Calculated properties

Calculations on YbB6 (ytterbium hexaboride) [Pm-3m] with SCAN yield a magnetic moment per atom of 0.00 μB/atom.
When BaFe12O19 (P63/mmc) is measured, the saturation moment per atom is 0.616 μB (M-type magnetoplumbite). Calculations on BaFe12O19 [P63/mmc] with rVV10 yield a magnetic moment per atom of 0.50 μB/atom.
As measured, CdCr2Se4 (Fd-3m) has a saturation moment per atom of 0.849 μB (spinel, single crystal, 4.2 K, flux grown). With PBE0, we obtain for cadmium chromium selenide spinel a magnetic moment per atom of 0.86 μB/atom.
Calculations on KYbSiS4 [P21] with LDA (remark: in its own antiferromagnetic order) yield a magnetic moment per atom of 0.00 μB/atom.
Calculations on Ca2CuO3 (dicalcium cuprate) [Immm] with BEEF-vdW (remark: in its own antiferromagnetic order) yield a magnetic moment per atom of 0.00 μB/atom.
With vdW-DF3-opt2, we obtain for Mo (molybdenum) [Im-3m] a magnetic moment per atom of 0.00 μB/atom.
Measurements on Dy (P63/mmc) find a saturation moment per atom of 10.33 μB (low-temperature saturation magnetization). With revPBE+D3, we obtain for hcp dysprosium (remark: 4f moments left out) a magnetic moment per atom of 0.00 μB/atom.
With PBE+D3, we obtain for VAu2 [Cmcm] (remark: in its own antiferromagnetic order) a magnetic moment per atom of 0.00 μB/atom.